Computed values

Formula	Space group	expt.	Functional	Volume [Å³ per atom]
CuSe	Pmmn	CuSe (P63/mmc): volume = 19.31 Å³/atom (diffraction)	r2SCAN+D3(BJ)	18.0
BaLaNi2Ru2Ge4	C222	-	BEEF-vdW	19.6
SrCaCo4Ge4	Cmmm	-	DFT-r2SCAN	16.6
BaPbSe2	R-3m	-	DFT-HSE06	32.8
Cs2Sn2Cl5I	Amm2	-	MACE-MPA-0 (machine-learned potential)	38.8
C38-type MnGeAl	-	volume = 15.15 Å³/atom (diffraction)	MACE-MPA-0 (machine-learned potential)	14.7
In4GeSb2Te	I-42m	-	DFT-PBEsol	33.5
Ga3AlSb2PN	Pm	-	DFT-r2SCAN	20.9